First-principles data

Q: What does DFT (r2SCAN) give for Pd3Au2In2 (C2/m) (on the lattice of Pd3Cu2In2)?
A: The DOS near EF (about ±0.2 eV) is 0.300 states/eV per atom.

Q: What does PET-OMat-S (machine-learned potential) give for PtCoRuV (Pmmm)?
A: The wavenumber of the lowest-lying optical phonon at the Brillouin zone centre (negative if imaginary) is 72.03 cm⁻¹.

Task: estimate the hybrid DFT (HSE06) result for Ni₃W (Pm-3n).
Answer: K0 271 GPa

Q: What does hybrid DFT (HSE06) give for GaAlS₂Te (Cc)?
A: The E − E(Pmm2 ordering) is -0.216 meV per atom.

Task: estimate the DFT (PBEsol) result for titanium trialuminide (Fm-3m).
Answer: V/N 15.9 A^3/atom

Task: estimate the DFT (r2SCAN) result for W6Cu7 (R-3m).
Answer: V/N 13.2 A^3/atom

Task: estimate the BLYP result for PtRu₉ (P-6m2).
Answer: DOS near EF (about ±0.2 eV) 0.879 states/eV per atom

Task: estimate the vdW-DF-cx result for Ga₄CuNi₂Pt (P4mm).
Answer: DOS near EF (about ±0.2 eV) 0.359 states/eV per atom

Q: What does PET-OMat-S (machine-learned potential) give for Ga₃VMn₂ (P4/mmm)?
A: The enthalpy of formation is -0.16 eV per atom.

Q: What does hybrid DFT (HSE06) give for hexagonal Al₄SiC₄ (biaxial ε∥ = -1%, (0001) plane)?
A: The lattice constant a is 3.236 Å, the lattice parameter c is 21.73 Å, the ρ is 3.101 g/cm³, the average nearest-neighbor distance is 1.928 Å, the minimum first-shell coordination distance d_min of Al is 1.898 Å and the longest Al bond length in the first coordination shell is 2.127 Å.
When unstrained Al4SiC4 (hexagonal, P63mc) is measured, the density is 3.03 g/cm³. When unstrained Al4SiC4 (P63mc) is measured, a = 3.277, c = 21.676 Å (298 K, diffraction).

Q: What does DFT (r2SCAN) give for Hg₄CdMgS₆ (Cm)?
A: The electron effective mass is 0.10 mₑ.

Q: What does DFT (r2SCAN) give for PbZr₃C (Cmcm) (biaxial ε∥ = -0.8%, (010) plane)?
A: The V/N is 19.5 A^3/atom.